| Compound | Symmetry | System | lab value | Method | Remark | Mean atomic volume [Å³ per atom] |
|---|---|---|---|---|---|---|
| Y2O2Te | I4/mmm | at 2.5 GPa | - | r2SCAN meta-GGA | - | 19 |
| La3CuAl3Si2 | No. 189 | - | - | DFT (PBEsol) | - | 21 |
| Co2HfSi2 | I4/mmm | +1.5% biaxial strain in the (100) plane | - | r2SCAN+rVV10 | - | 13 |
| La2AgSi | Pmmm | - | - | MS-B86bl | - | 26 |
| δ-tungsten carbide | - | +2.4% uniaxial strain along [0001] | unstrained WC (P-6m2): volume 10.38 Å³/atom (300 K, diffraction) | DFT (PBEsol) | - | 10 |
| HfZr2Cu | No. 123 | +1.6% biaxial strain in the (001) plane | - | r2SCAN+SOC | - | 20 |
| Y2ZnPt3 | No. 166 | - | - | rVV10 | - | 19 |
| K3TaTe4 | No. 217 | - | - | DFT (PBEsol) | - | 38 |
| MoOBr2Cl2 | No. 1 | - | - | SevenNet-0+D3(BJ) (machine-learned potential) | doubtful | 23 |
| AuO2F6 | P-1 | at 3 GPa | AuO2F6 (P-1) at ambient pressure: volume 13.27 Å³/atom (diffraction) | CHGNet 0.3.0+D3(BJ) (machine-learned potential) | - | 13 |
| Zn2SnSiN4 | I-4 | - | - | mBEEF | - | 12 |
| TiSnS4 | No. 156 | -3% biaxial strain in the (0001) plane | - | rVV10 | - | 21 |